First-principles data

Q: What does r2SCAN+rVV10 give for AuYCaTe2Se (Cmcm)?
A: The mean Bader effective charge QB of Ca is 1.50 e, the mean Bader effective charge QB of Y is 1.89 e, the mean Bader effective charge QB of Au is -0.38 e, the mean Bader effective charge QB of Te is -0.99 e and the mean Bader effective charge QB of Se is -1.03 e.

Task: estimate the r2SCAN+rVV10 result for CdTmCsTe3 (Cmcm).
Answer: volume per atom 36.3 Å³/atom
Measurements on it find a volume of 36.54 Å³/atom (293 K, diffraction).